- RhAsSe [P213]: G0W0 with spin-orbit coupling calculated electronic band gap 1.55 eV
- In2N [P63mc]: r²SCAN+rVV10 calculated electronic band gap 0.00 eV
- BaLa9As8SeS [R3m]: r²SCAN+rVV10 calculated electronic band gap 0.00 eV
- LiGaO2 [Pnma, orthorhombic]: DD-RSH-CAM with spin-orbit coupling calculated electronic band gap 6.99 eV; vs experimental value: LiGaO2 (Pna21): band gap 5.6 eV (powder, optical band gap)
- NaSrSbSe3 [P1, triclinic]: G0W0 with spin-orbit coupling calculated electronic band gap 2.61 eV
- MgCN2 [I-42d, tetragonal]: DD-RSH-CAM calculated electronic band gap 5.96 eV
- 2H-LiTaS2: r²SCAN+rVV10 calculated electronic band gap 0.95 eV
- EuAl35ON35 [P3m1, trigonal]: HSE calculated electronic band gap 2.13 eV
- ordered WTeSe0.5S0.5 [P-1, triclinic]: HSE calculated electronic band gap 0.00 eV
- PbHf2Ge9O24 [P-31m, trigonal]: r²SCAN calculated electronic band gap 1.98 eV
- Ca3Zn3Te2O12 [Ia-3d, cubic]: HSE calculated electronic band gap 4.29 eV
- LiPd2Al [I4/mmm]: r²SCAN calculated electronic band gap 0.00 eV
- Ac4O3(O2)3 [R3c, rhombohedral], ISPIN = 1: HSE calculated electronic band gap 4.62 eV
- Ga6SbIO14F2 [C2/m, monoclinic]: r²SCAN calculated electronic band gap 1.48 eV
- Na3Pr2YO6 [C2/m, monoclinic]: HSE (remark: 4f levels left out) calculated electronic band gap 5.61 eV
- Cu2ZnTiO4 [C2/m, monoclinic]: r²SCAN calculated electronic band gap 0.92 eV
- Cu16Cd8Sn7MoTe24Se8 [Cm]: HSE calculated electronic band gap 0.82 eV
- Ni2V2O7 [C2/m, monoclinic]: r²SCAN+rVV10 calculated electronic band gap 1.61 eV
- NaSr2O(PO4) [I4/mcm]: HSE calculated electronic band gap 4.75 eV
- ordered K0.5Na0.5H2N3O9 [P1, triclinic]: HSE calculated electronic band gap 5.10 eV
- K2Li6CeO6 [R-3, rhombohedral]: r²SCAN calculated electronic band gap 2.69 eV
- K2Y2Se3 [R-3m, rhombohedral]: r²SCAN+rVV10 calculated electronic band gap 0.00 eV
- LiBaAl3N4 [I4_1/a, tetragonal]: HSE calculated electronic band gap 3.68 eV
- NaCu3Pt4O12 [Im-3, cubic]: r²SCAN calculated electronic band gap 0.00 eV
- ordered Cs0.5Rb0.5GdO2 [Pmmn, orthorhombic]: HSE calculated electronic band gap 4.69 eV
- CuAl5O9 [P321, trigonal]: HSE calculated electronic band gap 2.80 eV
- Cu3Ga5Sb2S6 [I-43m, cubic]: HSE calculated electronic band gap 1.77 eV
- Na3Ga3Sb4O12 [I-43d, cubic]: HSE calculated electronic band gap 4.73 eV
- TlLaTiO4 [P4/nmm, tetragonal]: HSE calculated electronic band gap 3.57 eV
- WAs2S2 [Pc, monoclinic]: G0W0 with spin-orbit coupling calculated electronic band gap 1.23 eV
- ordered Mg2.5Zn1.5Ta2O9 [P3, trigonal]: HSE calculated electronic band gap 5.43 eV
- Cs6Tl2YTe4F23 [P-1, triclinic]: HSE calculated electronic band gap 2.67 eV